DFT results

| formula | space group | system | experiment | method | remark | top zone-centre optical mode [cm^-1] |
|---|---|---|---|---|---|---|
| rock-salt LaS | Fm-3m | +2% biaxial strain in the (001) plane | - | PBE+D3(BJ) | without LO-TO splitting | 271 |
| ordered CdSe0.5Te0.5 | P-4m2 | - | - | PBE+D3(BJ) | without LO-TO splitting | 170 |
| Cd4Sn3Pb | I-42m | - | - | MACE-MPA-0 (machine-learned potential) | without LO-TO splitting | 125 |
| O6 Si2 Ti1 | C222 | (001) biaxial strain, ε = +1.5% | - | GGA-PBEsol | without LO-TO splitting | 1131 |
| Ge3 Hf3 N8 | P-6 | - | - | MACE-MPA-0 (machine-learned potential) | without LO-TO splitting | 680 |
| Ca2 O6 Si1 Ti1 | P4/mmm | - | - | rigid-ion Morse (force field) | without LO-TO splitting | 824 |
| ordered In0.5Al0.5N | P3m1 | - | - | SevenNet-0 (machine-learned potential) | without LO-TO splitting | 748 |
| wurtzite BeS | - | external pressure of 5 GPa | - | GGA-PBEsol | without LO-TO splitting | 644 |
| Mg6CdZnSe8 (magnesium cadmium zinc selenide) | Cmmm | - | - | MACE-MPA-0 (machine-learned potential) | without LO-TO splitting | 281 |
| SrCaF4 | R-3m | +3% biaxial strain in the (0001) plane | - | GGA-PBEsol | without LO-TO splitting | 323 |
| Ga6AlP3As4 | R3m | - | - | GFN1-xTB (tight binding) | without LO-TO splitting | 343 |
| wurtzite AlN | - | (0001) biaxial strain, ε = +0.75% | AlN (F-43m): highest zone-centre phonon 646 cm⁻¹ (film, infrared spectroscopic ellipsometry) | r2SCAN+D3(BJ) | without LO-TO splitting | 741 |
| NiIn2 | I4/mmm | - | - | SevenNet-0 (machine-learned potential) | without LO-TO splitting | 120 |
| ordered TiS1.5Se0.5 | P3m1 | - | - | GFN1-xTB (tight binding) | doubtful: it relaxed to a cell whose proportions differ from the given one's by over 8%; without LO-TO splitting | 303 |
| TaVS5 (tantalum vanadium sulfide) | Pm | - | - | PET-OMAD-S (machine-learned potential) | without LO-TO splitting | 424 |
| Hf2TiNbN4 (hafnium titanium niobium nitride) | Pmn2_1 | - | - | PET-OMAD-S (machine-learned potential) | without LO-TO splitting | 663 |
| L12 Pt3Ag | Pm-3m | +1.5% biaxial strain in the (110) plane | - | PET-OMat-S (machine-learned potential) | without LO-TO splitting | 189 |
| LaNi2Si2 (lanthanum nickel silicide) | I4/mmm | - | - | GGA-PBE | without LO-TO splitting | 324 |
| PbH2 (lead hydride) | Pnma | - | - | GGA-PBEsol | without LO-TO splitting | 1346 |
| intermetallic YNi3 | Pm-3m | - | - | GGA-PBEsol | without LO-TO splitting | 242 |
| Al7 Si1 | P4/mmm | - | - | PET-OMat-S (machine-learned potential) | without LO-TO splitting | 319 |
| SnSe2 (tin selenide) | - | nanosheet, using the SnS2 cell parameters | - | rev-vdW-DF2 | without LO-TO splitting | 264 |
| As2 In3 P1 | Imm2 | - | - | RPBE | without LO-TO splitting | 287 |
| Be3 Cd1 S3 Se1 | P3m1 | - | - | PET-MAD-S 1.6+D3(BJ) (machine-learned potential) | without LO-TO splitting | 655 |